Formula & Symmetry & Case & Method & Remark & Result & lab value \\
\hline
rhombohedral LaCsS$_{2}$ & R$\bar{3}$m, no. 166 & (11$\bar{2}$0) plane strained biaxially by +0.8% & PBEsol & doubtful & reciprocal of the direction-averaged inverse hole effective mass 0.768 m_e & - \\
TiNiSi3 & Cmmm & - & AM05 & - & near-Fermi-level density of states (DOS, window half-width ≈ 0.2 eV) 0.290 states/eV per atom & - \\
monoclinic Be$_{2}$F$_{3}$I & Cm, no. 8 & - & HSE06+D3 & - & crystallographic density D$_{x}$ 2.772 g/cc; mean nearest-neighbor separation 1.700 Å; a 11.64 Å; cell length b 4.628 Å; c-axis lattice parameter 4.774 Å; β (conventional cell) 109.9 degrees & - \\
tetragonal CuSr$_{2}$LiO$_{4}$ & P4/mmm, no. 123 & - & MACE-MPA-0 (machine-learned potential) & - & C$_{44}$ 41.55 GPa; isotropic Poisson ratio (VRH) 0.268; aggregate compressional wave velocity V$_{P}$ 5.977 km/s; shear sound speed (polycrystalline) 3.363 km/s; Debye characteristic temperature from elastic data 465.8 K & - \\
rhombohedral ZnMgSSe & R3m, no. 160 & (10$\bar{1}$0) plane strained biaxially by -1% & PBEsol & - & strain energy per atom 1.446 meV/atom; half-trace of the in-plane stress tensor (compression negative) -0.966 GPa & - \\
monoclinic RhSiS & P2$_{1}$/c, no. 14 & - & PBEsol & - & near-Fermi-level density of states (DOS, window half-width ≈ 0.4 eV) 0.178 states/eV per atom & - \\
trigonal Be$_{4}$Cd$_{2}$Se$_{3}$Te$_{3}$ & P3m1, no. 156 & +2.4% (0001) biaxial strain, out-of-plane dimension fixed & r2SCAN & - & strain energy per atom 9.749 meV/atom; half-trace of the in-plane stress tensor (compression negative) 2.721 GPa & - \\
SrCu2SiTe4 & I222 & - & PET-MAD-S 1.6 (machine-learned potential) & - & formation energy per atom -0.53 eV per atom & - \\
InGa6Sb7 & R3 & - & r2SCAN & - & theoretical smallest direct gap 0.326 eV & - \\
CaLaZn & I4mm & -1.6% uniaxial strain along [100] & PBEsol & - & near-Fermi-level density of states (DOS, window half-width ≈ 0.2 eV) 0.801 states/eV per atom; mean magnitude of the group velocity on the Fermi surface 2.978 10⁵ m/s; strain energy per atom 1.232 meV/atom; uniaxial tensile stress (negative in compression) -0.779 GPa & - \\
hexagonal NiFeSb & P$\bar{6}$2m, no. 189 & - & TPSS & not the ground state & magnetic moment per atom 0.73 μB per atom & NiFeSb (C1_b half-Heusler, F-43m): saturation moment per atom = 0.787 μB \\
monoclinic MnMoCl$_{5}$ & C2/c, no. 15 & - & r2SCAN & - & formation energy per atom -1.28 eV per atom & - \\
tetragonal PtFe$_{7}$ & P4/mmm, no. 123 & - & r2SCAN & - & reflectivity at 589 nm 56.12 %; RI at 589 nm 2.764; extinction coefficient κ (λ = 589 nm) 3.321; RI at 193 nm 1.252; extinction coefficient κ (λ = 193 nm) 1.700 & - \\
tetragonal NbK$_{2}$FrO$_{4}$ & I$\bar{4}$2m, no. 121 & - & HSE06 & - & theoretical smallest direct gap 5.076 eV; reciprocal of the direction-averaged inverse hole effective mass 2.790 m_e & - \\
Fe-langasite Sr$_{3}$Fe$_{3}$Si$_{2}$NbO$_{14}$ & - & magnetic moments in a 120° arrangement & HSE06 & doubtful: differences from other cells or methods may come from unequal k-meshes, smearings or other settings & maximum local spin moment 3.832 μB & Sr3Fe3Si2NbO14 (P321): ordered moment = 3.87 μB (for Fe, 1.8 K, neutron powder diffraction) \\
orthorhombic ZnCaBaP$_{2}$ & Cmc2$_{1}$, no. 36 & - & B1WC & - & theoretical smallest direct gap 1.507 eV & - \\
C16H24B2P2 & P-1 & at 2 GPa & HSE06+D3(BJ) & - & electron band mass 2.27 m_e & - \\
tetragonal Sc$_{5}$Sb$_{4}$Se & I4/m, no. 87 & - & r2SCAN & - & formation energy per atom -1.28 eV per atom & - \\
Pt2Mo-type Ni$_{2}$V & Immm, no. 71 & under +3% shear between [010] and [100] & LDA & - & near-Fermi-level density of states (DOS, window half-width ≈ 0.2 eV) 0.812 states/eV per atom; mean magnitude of the group velocity on the Fermi surface 3.678 10⁵ m/s; strain energy per atom 4.626 meV/atom; τ 4.670 GPa & - \\
WRu3 & Imm2 & -4.5% uniaxial strain along [001] & PBEsol & - & mean atomic volume 13.6 Å^3/atom & - \\
orthorhombic SnFeMn & Pnma, no. 62 & - & PBEsol & - & lowest zone-center optical phonon frequency (negative if imaginary) 73.54 cm⁻¹ & - \\
ferberite (iron(II) tungstate) & P2/c, no. 13 & - & MVS & - & magnetic moment per atom 0.67 μB per atom & - \\
orthorhombic Bi$_{2}$InGa & Ama2, no. 40 & - & PET-OMAD-S (machine-learned potential) & - & bulk modulus B 37 GPa & - \\
tetragonal Pd$_{6}$MnTa & P4/mmm, no. 123 & - & r2SCAN & without LO-TO splitting & ω$_{max}$(Γ) 214 cm⁻¹ & - \\